Simulation summary

vdW-DF predicts that Y2BiO2 (space group I4/mmm) has a volume of 21.3 Å³ per atom.

MACE-MPA-0 (machine-learned potential) gives ZrMo2 (space group Fd-3m) (on the lattice of ZrCo2) (remark: without LO-TO splitting) a top optical phonon of 481 cm⁻¹.

HSE06 hybrid DFT predicts that Co2Ag (space group I4/mcm) (at the lattice parameters of Co2Cu) has a net moment of 1.25 μB per atom.

DFT (PBEsol) predicts that MnFeCo3Ni3 (space group Cccm) has a volume of 10.6 Å³ per atom.

DFT (PBEsol) predicts that MnIrCoGe (space group F-43m) has an elastic constant C12 of 207.0 GPa, an elastic constant C44 of 110.8 GPa, a largest spin moment on one atom of 3.296 μB, a Poisson's ratio (Hill average) of 0.355, a longitudinal speed of sound in a polycrystal of 5.208 km/s and a transverse speed of sound in a polycrystal of 2.467 km/s.

PET-MAD-S 1.6 (machine-learned potential) predicts that K2HgSiTe4 (space group I-42m) has a bulk modulus of 19 GPa.

EAM (force field) predicts that PtPd4Cu3 (space group Pmmm) has a shear modulus (Hill average) of 52.19 GPa, a Young's modulus (Hill average) of 141.6 GPa, a Poisson's ratio (Hill average) of 0.357, a longitudinal speed of sound in a polycrystal of 4.358 km/s, a transverse speed of sound in a polycrystal of 2.058 km/s and an elastic Debye temperature of 288.4 K.

r2SCAN meta-GGA predicts that HfRh (space group P4/mmm) has a volume of 17.1 Å³ per atom. Experiment gives HfRh (Pm-3m) a volume of 16.80 Å³/atom (diffraction).

LAK gives β-chromium heminitride (space group P-31m) (uniaxial strain ∥ [1-100]: +3%, transverse dimensions constant) a theoretical band gap of 0.00 eV. Experiment gives unstrained Cr2N (P-31m) a band gap of 0 eV (metallic, no gap).

r2SCAN meta-GGA predicts that Y2AsSb (space group P3m1) has a density of states within about 0.4 eV of the Fermi level of 0.145 states/eV per atom and an energy relative to the P63/mmc order of 36.32 meV/atom.

HSEsol predicts that AgAuNiSn (space group P3m1) (P = 10 GPa) has a volume of 15.7 Å³ per atom.

LAK predicts that Cd3Zn3S4Se2 (space group C2/m) has a theoretical band gap of 0.68 eV.